DFT results

| compound | space group | case | functional | remark | top zone-centre optical mode [1/cm] | experiment |
|---|---|---|---|---|---|---|
| ZrSn₂S₃Se₃ | P3m1 | -1% biaxial strain in the (0001) plane | r2SCAN+D3(BJ) | without LO-TO splitting | 340 | - |
| NaRbBi₂O₄ | C2 | - | r²SCAN | without LO-TO splitting | 557 | - |
| ThOsH₆ | R3̄m | at 6 GPa | PBEsol | without LO-TO splitting | 2076 | - |
| AgCuTl₂S₄ | I4̄2m | - | PET-MAD-S 1.6 (machine-learned potential) | without LO-TO splitting | 290 | - |
| SnTl₂Se₂O₈ | R3̄m | - | SevenNet-l3i5 (machine-learned potential) | without LO-TO splitting | 824 | - |
| 1T-TiS₂ | - | -2% uniaxial strain along [11-20] | r2SCAN+D3(BJ) | without LO-TO splitting | 388 | - |
| KLaS2 | P63/mmc | - | r²SCAN | without LO-TO splitting | 274 | - |
| epsilon-Fe2N-type V₂C | - | - | SOGGA11 | without LO-TO splitting | 676 | - |
| Ag₃SO₄F | P4̄3m | -1% uniaxial strain along [110] | SevenNet-l3i5 (machine-learned potential) | without LO-TO splitting | 955 | - |
| ordered ZnSe₀.₇₅Te₀.₂₅ | Pmm2 | +5.4% shear strain between [100] and [001] | LDA | without LO-TO splitting | 253 | - |
| L12 Cu₃Pt | - | - | r²SCAN | without LO-TO splitting | 236 | - |
| Ag2ZnSiS4 | Pc | -2% uniaxial strain along [001] | MACE-MPA-0 (machine-learned potential) | without LO-TO splitting | 488 | - |
| MgGeN₂ | P6₃/mmc | on the lattice of FeGeN2 | HSE06 | without LO-TO splitting | 1074 | - |
| alpha-Sn | Fd3̄m | - | PET-OMAD-S (machine-learned potential) | without LO-TO splitting | 183 | Sn (alpha (diamond cubic), Fd-3m): highest zone-centre phonon 196.7 cm⁻¹ (film, 300 K, Raman mapping) |
| Mg3ZnTe4 | P-43m | - | PBEsol | without LO-TO splitting | 272 | - |
| Lu2Ti2O7 | C2/m | - | r²SCAN | without LO-TO splitting | 857 | - |